DFT results

At the HSE06+D3(BJ) level, monoclinic Nb1 Se10 Ta4 (space group Cm) shows a density of states N(E) averaged over approximately E_F ± 0.4 eV of 0.446 states/eV per atom.
According to HSE06, Pt2NiAgAl8 (space group P2/m) (remark: doubtful: it includes the strain energy of another functional's geometry) has an E_form of -0.45 eV/atom.
At the vdW-DF2 level, Cu4Zn2SnGeSe8 (space group C2) shows a mean atomic volume of 25.7 A^3/atom.
According to r2SCAN, CuInSn2O6 (space group R3) (-3% uniaxial strain along [0001]) has a lattice constant a of 5.440 Å, a unit-cell parameter c of 14.29 Å, a theoretical density of 6.960 g/cm^3, an average nearest-neighbor distance ⟨d_NN⟩ of 2.047 Å, a minimum first-shell coordination distance d_min of Sn of 2.033 Å and a maximum distance from Sn to its first-shell neighbors of 2.135 Å.
According to r2SCAN, orthorhombic C2 Cr3 (space group Cmcm) (uniaxial [010] strain of +1.2%) has a mean atomic volume of 8.9 A^3/atom. Measurements on unstrained C2 Cr3 (Pnma) find a volume of 9.02 Å³/atom (diffraction).
At the HSE06+D3(BJ) level, monoclinic C6H2F4O2 (space group P2_1/c) ((010)-plane biaxial strain: +3%) shows a calculated minimum direct band gap of 4.320 eV, an elastic strain energy of 1.786 meV per atom and a mean in-plane stress σ_∥ (positive = tensile) of 0.837 GPa.
According to LDA, hexagonal Fe1 Ga6 Ge2 (space group P-62m) (at the lattice parameters of FeAl6Ge2) has a calculated band-gap energy of 0.00 eV.
At the MVS level, Ta2Co12AlGa (space group I4/mmm) shows a density of states N(E) averaged over approximately E_F ± 0.4 eV of 1.047 states/eV per atom, a degree of spin polarisation around E_F of -78.75 % and a maximum local spin moment of 1.643 μ_B.
According to LDA, rhombohedral Br6 C4 (space group R-3m) (at a pressure of 4.5 GPa) has a mean atomic volume of 19.9 A^3/atom.
According to HSE06, MgTi3Ir4 (space group R-3m) (remark: without LO-TO splitting) has an ω_max(Γ) of 328 cm^-1.
According to PET-OMat-S (machine-learned potential), CeAu2P2 (space group I4/mmm) has a lowest zone-center optical phonon frequency (negative if imaginary) of -33.01 cm^-1.
According to MACE-MPA-0 (machine-learned potential), orthorhombic Ba3 Ge4 (space group Immm) has an E_form of -0.56 eV/atom.
According to AM05, MgLa2Zn3 (space group P4/mmm) (remark: doubtful: it includes the strain energy of another functional's geometry) has an E_form of -0.18 eV/atom.
According to PET-OMAD-S (machine-learned potential), rhombohedral Cd4 Hg1 S2 Te3 (space group R3m) has a c44 of 11.23 GPa, an isotropic Poisson ratio (VRH) of 0.364, an aggregate compressional wave velocity V_P of 3.257 km s⁻¹, a speed of sound (shear waves, polycrystal) of 1.508 km s⁻¹ and an elastic Debye temperature θ_D of 162.2 K.
At the r2SCAN level, Co5PdPt2 (space group R3m) shows a theoretical density of 12.84 g/cm^3, an average nearest-neighbor distance ⟨d_NN⟩ of 2.531 Å, a lattice constant a of 2.636 Å, a unit-cell parameter c of 51.02 Å and a ⟨d_NN⟩ (Pt site, 12-fold coordination) of 2.733 Å.
According to AM05, AlB2-type CrB2 (space group P6/mmm) has a density of states N(E) averaged over approximately E_F ± 0.2 eV of 0.833 states/eV per atom, a mean magnitude of the group velocity on the Fermi surface of 2.869 10⁵ m/s, a degree of spin polarisation around E_F of 26.44 % and a maximum local spin moment of 0.204 μ_B. In experiments on CrB2 (P6/mmm), the ordered moment is 0.5 μB (for Cr, in a cycloidal order, by neutron scattering, on a very thin sample).
According to PBEsol, triclinic Al2 Li4 S5 Se3 Tl2 (space group P1) has a lattice constant a of 6.823 Å, a b of 6.839 Å, a unit-cell parameter c of 8.147 Å, a theoretical density of 4.055 g/cm^3 and an average nearest-neighbor distance ⟨d_NN⟩ of 2.365 Å.
At the PET-MAD-S 1.6 (machine-learned potential) level, 21R-SiC (space group R3m) (uniaxial [1-100] strain of -3%) shows a mean atomic volume of 10.1 A^3/atom. Measurements on unstrained SiC (P3m1) find a volume of 10.35 Å³/atom (diffraction).
According to WC, IrN (space group F-43m) has a density of states N(E) averaged over approximately E_F ± 0.2 eV of 0.615 states/eV per atom and a mean magnitude of the group velocity on the Fermi surface of 5.636 10⁵ m/s.
At the PET-MAD-S 1.6 (machine-learned potential) level, Rh4Zn3As (space group I4/mmm) shows a lowest zone-center optical phonon frequency (negative if imaginary) of 104.1 cm^-1.
According to PET-OMAD-S (machine-learned potential), cubic Cu4 In1 Zr1 (space group F-43m) has a mean atomic volume of 14.3 A^3/atom.
According to PET-OMAD-S+D3(BJ) (machine-learned potential), Sb2Se2Te (space group R3m) has a mean atomic volume of 26.4 A^3/atom. In the lab, it shows a volume of 28.79 Å³/atom (diffraction).
According to HSE06, Rb2NaTa3O9 (space group P-3m1) has a calculated minimum direct band gap of 3.689 eV.
According to SCAN+rVV10, cubic Mn2 Ti1 (space group Fd-3m) (all spins aligned parallel) has a density of states N(E) averaged over approximately E_F ± 0.2 eV of 0.726 states/eV per atom, a degree of spin polarisation around E_F of 20.49 % and a maximum local spin moment of 1.039 μ_B.
According to HISS, CsErS2 (space group P63/mmc) (remark: not the ground state) has a calculated band-gap energy of 0.00 eV.
According to GFN1-xTB (tight binding), CuAu-ordered Ga2PAs ((001)-plane biaxial strain: +1%) has an elastic strain energy of 1.344 meV per atom and a mean in-plane stress σ_∥ (positive = tensile) of 0.920 GPa.
At the LDA level, triclinic C4H5N3Se (space group P-1) shows a calculated minimum direct band gap of 3.308 eV.
At the HLE17 level, orthorhombic F2 Hg1 (space group Pnma) (remark: doubtful) shows a hole eff. mass (directional harmonic avg.) of 5.911 m_e.
At the LDA (VWN) level, rhombohedral Cl2 F12 K1 Rb1 (space group R-3) shows a calculated minimum direct band gap of 3.520 eV.
According to PBEsol+DMFT, CoPtNi3Al3 (space group P4mm) has a calculated band-gap energy of 0.00 eV.
At the r2SCAN level, monoclinic Al5 As2 B1 N1 P3 (space group Pm) ((100)-plane biaxial strain: -1%) shows a mean atomic volume of 17.4 A^3/atom.
At the HSE06+D3(BJ) level, Bi4In4Se8TeS3 (space group Pm) shows a calculated band-gap energy of 0.95 eV.